| Crystal | Symmetry | experiment | Method | Result |
|---|---|---|---|---|
| CsCl-type iron monosilicide | - | FeSi (P213): shear modulus = 116.5 GPa (ultrasonic interferometry with synchrotron X-rays), Young's modulus = 310 GPa | PET-OMAD-S (machine-learned potential) | VRH shear modulus G 125.2 GPa; Hill-averaged Young's modulus 319.9 GPa; elastic stiffness constant C11 383.3 GPa; elastic stiffness constant C12 168.3 GPa; elastic stiffness constant C44 138.6 GPa; VRH Poisson's ratio 0.278 |
| BaRhZn2 | R-3m | - | MACE-MPA-0 (machine-learned potential) | VRH shear modulus G 17.40 GPa; Hill-averaged Young's modulus 46.55 GPa; elastic stiffness constant C11 110.8 GPa; elastic stiffness constant C12 44.63 GPa; elastic stiffness constant C13 18.36 GPa; elastic stiffness constant C33 68.07 GPa |
| GeSiO4 | C2221 | - | PET-OMAD-S (machine-learned potential) | VRH shear modulus G 28.64 GPa; Hill-averaged Young's modulus 53.87 GPa; maximum zone-centre vibrational frequency of the computational cell 1081 1/cm; VRH Poisson's ratio -0.060; polycrystalline longitudinal sound velocity 4.163 km/s; aggregate shear-wave velocity V_S 3.026 km/s |
| K2NaLiCu4Se4 | C2/m, #12 | - | DFT-PBEsol | VRH shear modulus G 23.14 GPa; Hill-averaged Young's modulus 58.79 GPa; maximum zone-centre vibrational frequency of the computational cell 235.8 1/cm; VRH Poisson's ratio 0.270; polycrystalline longitudinal sound velocity 4.020 km/s; aggregate shear-wave velocity V_S 2.255 km/s |
| K2CdF6 | Fm-3m, #225 | - | PET-MAD-S 1.6 (machine-learned potential) | VRH shear modulus G 11.07 GPa; Hill-averaged Young's modulus 28.25 GPa; elastic stiffness constant C11 33.35 GPa; elastic stiffness constant C12 14.93 GPa; elastic stiffness constant C44 12.51 GPa; VRH Poisson's ratio 0.277 |
| BiSbIn2S6 | Pm, #6 | - | PET-OMat-S (machine-learned potential) | VRH shear modulus G 17.85 GPa; Hill-averaged Young's modulus 45.09 GPa; maximum zone-centre vibrational frequency of the computational cell 284.1 1/cm; VRH Poisson's ratio 0.263; polycrystalline longitudinal sound velocity 3.399 km/s; aggregate shear-wave velocity V_S 1.927 km/s |
| YNbO4 | Cmcm | - | DFT-PBEsol | VRH shear modulus G 29.18 GPa; Hill-averaged Young's modulus 75.56 GPa; VRH Poisson's ratio 0.295; polycrystalline longitudinal sound velocity 4.866 km/s; aggregate shear-wave velocity V_S 2.625 km/s |
| In2Al4P5As | P3m1 | - | GFN1-xTB (tight binding) | VRH shear modulus G 27.72 GPa; Hill-averaged Young's modulus 73.21 GPa; elastic stiffness constant C11 109.6 GPa; elastic stiffness constant C12 50.75 GPa; elastic stiffness constant C13 41.50 GPa; elastic stiffness constant C33 124.3 GPa |
| CuAlSeS | Cc, #9 | - | Hartree-Fock | VRH shear modulus G 28.59 GPa; Hill-averaged Young's modulus 72.36 GPa; maximum zone-centre vibrational frequency of the computational cell 433.0 1/cm; mixing enthalpy with respect to I-42d CuAlSe2 and I-42d CuAlS2 6.555 meV atom⁻¹; VRH Poisson's ratio 0.265; polycrystalline longitudinal sound velocity 4.951 km/s |
| KBSiS4 | I-4, #82 | - | SevenNet-l3i5 (machine-learned potential) | VRH shear modulus G 6.19 GPa; Hill-averaged Young's modulus 17.66 GPa; elastic stiffness constant C11 71.84 GPa; elastic stiffness constant C12 29.20 GPa; elastic stiffness constant C13 28.34 GPa; elastic stiffness constant C33 49.49 GPa |
| Cs3RbAu2P2 | Pm | - | SevenNet-l3i5 (machine-learned potential) | VRH shear modulus G 4.09 GPa; Hill-averaged Young's modulus 11.10 GPa; VRH Poisson's ratio 0.358; polycrystalline longitudinal sound velocity 1.851 km/s; aggregate shear-wave velocity V_S 0.869 km/s; Debye characteristic temperature from elastic data 88.16 K |
| Zn2Pb2BiAsSb2 | P1, #1 | - | PET-MAD-S 1.6 (machine-learned potential) | VRH shear modulus G 18.72 GPa; Hill-averaged Young's modulus 49.24 GPa; maximum zone-centre vibrational frequency of the computational cell 230.8 1/cm; mixing enthalpy with respect to Cc ZnPbAsSb and Cc ZnPbBiSb 3.525 meV atom⁻¹; VRH Poisson's ratio 0.315; polycrystalline longitudinal sound velocity 3.150 km/s |
| ZnHg5Se4Te2 | P3m1, #156 | - | optPBE-vdW | VRH shear modulus G 10.59 GPa; Hill-averaged Young's modulus 29.12 GPa; elastic stiffness constant C11 51.07 GPa; elastic stiffness constant C12 34.26 GPa; elastic stiffness constant C13 27.40 GPa; elastic stiffness constant C33 69.57 GPa |
| MgLaCuP2 | P3m1, #156 | - | PET-MAD-S 1.6+D3(BJ) (machine-learned potential) | VRH shear modulus G 44.55 GPa; Hill-averaged Young's modulus 112.4 GPa; elastic stiffness constant C11 148.9 GPa; elastic stiffness constant C12 44.98 GPa; elastic stiffness constant C13 49.74 GPa; elastic stiffness constant C33 122.7 GPa |
| K2Mg2PSb | P4mm | - | PET-OMat-S (machine-learned potential) | VRH shear modulus G 16.76 GPa; Hill-averaged Young's modulus 40.86 GPa; elastic stiffness constant C11 58.54 GPa; elastic stiffness constant C12 7.01 GPa; elastic stiffness constant C13 13.54 GPa; elastic stiffness constant C33 35.95 GPa |
| In3Ga2PAs4 | Imm2, #44 | - | PET-OMat-S (machine-learned potential) | VRH shear modulus G 30.25 GPa; Hill-averaged Young's modulus 76.46 GPa; VRH Poisson's ratio 0.264; calculated Vickers hardness (empirical relation) 4.568 GPa; polycrystalline longitudinal sound velocity 4.305 km/s; aggregate shear-wave velocity V_S 2.439 km/s |